LDA+SOC predicts that alpha-molybdenum diboride (P6/mmm, hexagonal) has a calculated E_g of 0.00 eV. When it is measured, the band gap is 0 eV (hexagonal, metallic, no gap).

GGA-PBE gives m-zirconium dioxide ([010], [001] shear strain component = +2.4%) (remark: doubtful: the differences between the cells may be largely numerical noise or rounding) a harmonic mean of the directional hole effective masses of 2.598 m_0.

GGA-PBEsol gives Ba₃P (P6₃/mcm, hexagonal) (at a pressure of 4 GPa) an electronic DOS in a window of about ±0.2 eV centered on the Fermi energy of 0.841 states/eV per atom.

GGA-PBEsol predicts that geversite (platinum diantimonide) (remark: without LO-TO splitting) has an ω_max(Γ) of 193 cm-1. As measured, PtSb2 (Pa-3) has a highest zone-centre phonon of 202 cm⁻¹ (single crystal, 295 K, far-infrared reflectivity).

SevenNet-0 (machine-learned potential) gives a 2D sheet of germanium monosulfide (in-plane ε_xx = ε_yy = +0.5%) a lowest zone-center optical phonon frequency (negative if imaginary) of 58.90 cm-1.

GGA-PBEsol predicts that a 2D sheet of WSeTe (in-plane ε_xx = ε_yy = +1%) has a mean nearest-neighbor separation of 2.597 Å, a thickness between the outermost atoms of 3.462 Å, a shortest bond length from Te to its first coordination sphere of 2.704 Å and a longest Te bond length in the first coordination shell of 2.704 Å.

r2SCAN+rVV10 gives ordered Ta₁.₆Nb₀.₄C (C2/m, monoclinic) (remark: doubtful: the average over energy may be far from the value at the Fermi level itself, and can even change the other way) an electronic DOS in a window of about ±0.4 eV centered on the Fermi energy of 0.262 states/eV per atom.

PBE+D3(BJ) gives ordered ReS₁.₅Te₀.₅ (P3m1, trigonal) a formation enthalpy of -0.24 eV/atom.

GGA-PBEsol predicts that ZrNbCN (P4/mmm, tetragonal) (under biaxial strain of +3.6% in the (001) plane) has a strain perpendicular to the (001) plane of -1.167 %.

GGA-PBEsol predicts that La₂CoHfO₆ (P4/mmm, tetragonal) (remark: doubtful) has a highest spin moment of any atom of 0.458 μ_B.

LDA predicts that CaMgAsI (Pmm2) has a formation enthalpy of -1.03 eV/atom.

rSCAN gives AgAl (R3̄m, rhombohedral) a calculated E_g of 0.00 eV.

LDA gives Ni3GaN (Pm-3m) (on the lattice of Mn3GaN) a net magnetic moment μ of 0.00 Bohr magnetons per atom.

GGA-PBEsol gives ordered MnS₀.₅Te₀.₅ (Cm, monoclinic) a highest spin moment of any atom of 3.676 μ_B.

GGA-PBE gives MnFe₃Pd₂Pt₂ (P4mm, tetragonal) (uniaxially strained by -3.6% along [001], zero transverse strain) a net magnetic moment μ of 1.75 Bohr magnetons per atom.

HSE06@PBE gives MgCd3ZnTe5 (Cm) a calculated direct gap E_g,dir of 1.853 eV.

CHGNet 0.3.0 (machine-learned potential) gives SiO2 (I41/amd) (at 9 GPa) an enthalpy relative to the P3121 phase of 55.48 meV atom⁻¹.

GFN1-xTB (tight binding) gives Ga2PAs (P3m1) a volume of 23.2 A^3/atom.

GW (G0W0@LDA) predicts that antifluorite lithia (at a pressure of 16 GPa) has a calculated E_g of 8.13 eV. When Li2O (Fm-3m) at ambient pressure is measured, the band gap is 8.0 eV.

HSE06@PBE predicts that magnesium selenide (P6₃mc, hexagonal) ([112̄0], [11̄00] shear strain component = +3.6%) has a calculated direct gap E_g,dir of 3.385 eV. When unstrained MgSe (zinc blende, F-43m) is measured, the band gap is 4.05 eV (300 K).

LAK gives Si2C3 (I-4m2) (+2.4% uniaxial strain along [001]) a m_e* of 0.39 m_0.

PET-MAD-S 1.6+D3(BJ) (machine-learned potential) gives Sb₂Se₂Te (R3m, rhombohedral) (under biaxial strain of -1% in the (0001) plane) a volume of 28.6 A^3/atom. Experimentally, unstrained Sb2Se2Te (R3m) has a volume of 28.79 Å³/atom (diffraction).

PBE+D3 predicts that a 2D sheet of Be₂SnSe₆O has an ionisation energy of 5.94 eV.

LDA predicts that Ni4In5Ga3 (P-43m) (remark: doubtful: it includes the strain energy of another functional's geometry) has a formation enthalpy of -0.14 eV/atom.